DFT results

crystal, symmetry, case, functional, remark, result, experimental value
AsSeBr, "P2₁/m, #11", -, HSE06+D3, -, lattice constant a 6.474 Å; lattice constant b 3.780 Å; lattice constant c 6.669 Å; density 4.759 g/cm³; mean distance to the nearest neighbour 2.568 Å; mean distance from Se to its 3 nearest neighbours 2.552 Å, -
Ce₃Tl₃Se₂STe₃, "Cm, #8", -, PET-OMat-S (machine-learned potential), -, volume 34 Å³/atom, -
RbNaTeI6, P312, -, GGA-PBEsol, -, energy of formation -0.9 eV/atom, -
AlTe, "R3̄m, #166", +1.5% biaxial strain in the (0001) plane, r2SCAN+D3(BJ), -, strain normal to the (0001) plane -0.883 %, -
MnGaGe, "Fmmm, #69", -, OFR2, doubtful: the result may owe much to the strain of another method's geometry, net moment 0.8 μB/atom, "MnGaGe (P4/nmm): saturation moment per atom = 0.5533 μB (4.2 K, saturation magnetization)"
KRbCrH₅, "Pmmm, #47", -, HISS, not the ground state; doubtful, mean electron mass 0.81 m_e, -
Sc4CuRuAg4, Cmmm, -, GGA-PBEsol, -, bulk modulus 113 GPa, -
HfZrAsP, "P6₃mc, #186", -, r²SCAN, -, energy of formation -1.4 eV/atom, -
Ca₂AgSn, "Fm3̄m, #225", -, rev-vdW-DF2, -, volume 26 Å³/atom, -
CoAsO₄, "C2/m, #12", at 6 GPa, r2SCAN+D3(BJ), without LO-TO splitting, top optical phonon 708 cm-1, -
A-type Y2O3, P-3m1, +2.4% biaxial strain in the (0001) plane, r²SCAN, -, lattice constant a 3.743 Å; lattice constant c 5.690 Å; density 5.431 g/cm³; mean distance to the nearest neighbour 2.305 Å; shortest distance from Y to its first shell of neighbours 2.235 Å; longest distance from Y to its first shell of neighbours 2.585 Å, "unstrained Y2O3 (cubic, Ia-3): density = 5.03 g/cm³ (X-ray density)"
L12 Fe₃Pt, -, +1.2% biaxial strain in the (110) plane, r2SCAN+rVV10, -, "density of states within about 0.2 eV of the Fermi level 0.753 states/eV per atom; mean Fermi velocity 3.525 10⁵ m/s; spin polarisation near the Fermi level -71.53 %; largest spin moment on one atom 3.085 μB; energy relative to the unstrained cell -3.842 meV/atom; mean in-plane stress, positive in tension -1.225 GPa", unstrained Fe3Pt (Pm-3m): ordered moment = 2.7 μB (for Fe)